Mg2CdZnSeS3 [Cm] was studied in PBEsol, where its ε(0) equals 8.3.

Experimentally, Ga0.25Al0.75N (alloy, P63mc) has a band gap of 5.2 eV (film, doped, 295 K, photoluminescence). ordered Ga0.25Al0.75N [P3m1] was studied in GW (G₀W₀@LDA), where its theoretical band gap E_g equals 4.88 eV.

HfSi5C6 [R3] (+3% biaxial strain parallel to (0001)) was studied in r2SCAN, where its total energy per atom referenced to zero strain equals 30.58 meV/atom and its average in-plane stress (tensile positive) equals 14.02 GPa.

Within PBEsol, MoV2N [P4/nmm] is found to have a mean atomic volume of 11.4 Å³/atom.

Within PET-MAD-S 1.6 (machine-learned potential), PtPd2In [P4/mmm] (remark: without LO-TO splitting) is found to have a highest optical phonon frequency at Γ of 193 cm^-1.

Within HSE06, BeZnS2 [Pmc2_1] is found to have a theoretical band gap E_g of 4.37 eV.

LuY2N3 [Imm2] was studied in PBEsol, where its B_0 equals 123 GPa.

Within N12-SX, GaAlAsSb [R3m] (-3% biaxial strain parallel to (0001)) is found to have a theoretical band gap E_g of 0.38 eV.

Within PBEsol, MgCd2ZnSe4 [P3m1] is found to have a lowest ω_opt(Γ) (< 0 if imaginary) of 27.93 cm^-1.

Within TASK, K2Na2SnO4 [C2/m] (remark: doubtful) is found to have a harmonic mean of the directional hole effective masses of 2.393 m_e.

Within rMS-RPBEl, Al6As5N [P31m] (remark: doubtful: it includes the strain energy of another functional's geometry) is found to have a ΔE_f of -0.55 eV per atom.

ScCuTe2 [P-421m] was studied in r2SCAN+D3(BJ), where its theoretical minimum direct band gap equals 0.575 eV.